W2Mo2Se7Te (space group Pm), +1.5% biaxial strain in the (100) plane, other dimensions held by rev-vdW-DF2 → theoretical Eg (direct) 1.246 eV
tetragonal Ba2ZrSnO6 (space group P4/mmm) by HSE06@PBE → theoretical E_gap 3.96 eV [lab value: BaZr0.5Sn0.5O3 (alloy, Pm-3m): band gap = 4.2 eV (UV-vis diffuse reflectance at room temperature)]
orthorhombic Sn3SiC4 (space group Amm2), atomic ordering with Imm2 symmetry by DFT-PBEsol (remark: doubtful: it includes the strain energy of another functional's geometry) → formation enthalpy 0.59 eV per atom
tetragonal MnPdNi6 (space group P4/mmm) by MACE-MPA-0 (machine-learned potential) → modulus of rigidity (Hill average) 88.58 GPa, Hill-averaged Young's modulus 229.0 GPa, C11 262.5 GPa, C12 148.7 GPa, C13 145.3 GPa, C33 252.2 GPa
HfTiN2 (space group P-6m2) by PET-OMAD-S (machine-learned potential) → bulk modulus B0 243 GPa
tetragonal SnGeO4 (space group P-421m), +4.5% shear, axes [001] and [110] by HSE06@PBE → theoretical Eg (direct) 2.771 eV
monoclinic HfZrSiGe (space group Pm) by TPSS → mean density of states in a window of roughly ±0.4 eV centred on EF 0.344 states/eV per atom
HfZrO4 (space group P-4m2), -1.5% biaxial strain in the (001) plane by DFT-PBE → E_strained − E_unstrained 9.031 meV/atom, mean in-plane normal stress in the tension-positive convention -8.847 GPa